First-principles data

lanthanum manganese oxide (LaMnO3) (Pnma) by SevenNet-l3i5 (machine-learned potential) -> atomic volume 13 Å³/atom; vs lab value: volume 12.24 Å³/atom (298 K, diffraction)
Ca4ZrO6 (R-3c) by GGA-PBE -> hole conductivity effective mass (directional harmonic mean) 1.744 mₑ
NbV (Cmmm), -2.4% (010) biaxial strain by LAK -> N(E) within ~0.2 eV of E_F 1.379 states/eV per atom, average Fermi velocity 4.359 10⁵ m/s, E(ε) − E(0) 17.95 meV per atom, average in-plane stress (tensile positive) -7.054 GPa
Sn2STe (Pm) by r²SCAN -> hole conductivity effective mass (directional harmonic mean) 0.231 mₑ
CoGe (R-3m) by GGA-PBE -> calculated electronic band gap 0.0 eV; vs lab value: CoGe (P213): band gap 0 eV (metallic, no gap)
Ta5NbN6 (Cm), -3% [010] uniaxial strain by GGA-PBE -> calculated electronic band gap 0.0 eV
In2GaAsSb2 (Pmn21), +1.2% [100] uniaxial strain by r²SCAN -> E(ε) − E(0) 0.955 meV per atom, σ (uniaxial, tension positive) 0.819 GPa
Fe2Se3O9 (P63/m) by HSEsol (remark: not the ground state) -> net magnetization 0.7 μ_B/atom
SnS, sheet by revPBE -> calculated direct gap E_g,dir 1.426 eV
zinc-blende SnC (F-43m), +0.8% uniaxial strain along [110] by WC -> calculated direct gap E_g,dir 0.693 eV
YSc2InN4 (P2/m) by GGA-PBEsol -> E_f -1.4 eV atom⁻¹
Al4SbAs3 (P-43m), (001) in-plane biaxial strain of +1.5%, no out-of-plane cell relaxation by GGA-PBE -> calculated direct gap E_g,dir 0.650 eV
PtPd2NiGe4 (Pm) by RPBE (remark: doubtful: it includes the strain energy of another functional's geometry) -> E_f -0.3 eV atom⁻¹
SrPbTi2O6 (P4/mmm), -0.5% (001) biaxial strain by r²SCAN -> E(ε) − E(0) 0.814 meV per atom, average in-plane stress (tensile positive) -1.887 GPa
TaWSe4, two-dimensional (2D) nanosheet, keeping the TaWS4 lattice by GGA-PBE -> work function 5.3 eV
HfAl (P4/mmm) by PET-OMat-S (machine-learned potential) -> atomic volume 19 Å³/atom
Tl6TeO6 (R-3), +1.5% [1-100] uniaxial strain by GGA-PBE -> atomic volume 24 Å³/atom
zincblende zinc monosulfide (F-43m), (001) in-plane biaxial strain of +3%, no out-of-plane cell relaxation by BLYP -> E(ε) − E(0) 14.04 meV per atom, average in-plane stress (tensile positive) 3.572 GPa
SnGeSb4Te8, two-dimensional (2D) nanosheet by GGA-PBEsol -> calculated direct gap E_g,dir 0.846 eV
Si2Bi2O (I4/mmm) by GGA-PBEsol -> N(E) within ~0.2 eV of E_F 0.364 states/eV per atom
Sb4S3Se3 (P21/m) by PET-MAD-S 1.6+D3(BJ) (machine-learned potential) -> atomic volume 26 Å³/atom
Cr4SiSb2 (I4/mcm) by GGA-PBE -> net magnetization 0.8 μ_B/atom
TaVO5 (Pmm2), [010]–[001] shear strain: +4.5% by LDA -> hole conductivity effective mass (directional harmonic mean) 2.367 mₑ
SiSn (P-3m1) by r²SCAN (remark: doubtful: it includes the strain energy of another functional's geometry) -> E_f 0.3 eV atom⁻¹